Computed values

In the lab, Ti2CS (P63/mmc) shows a volume of 12.49 Å³/atom (diffraction).
Task: estimate the DFT (PBE) result for H-phase Ti₂CS.
Answer: average volume per atom 13 Å^3/atom

Task: estimate the DFT (PBEsol) result for SrAl₂PbO₆ in P4/mmm, No. 123 (at 16 GPa).
Answer: (V − V0)/V0 -8.068 %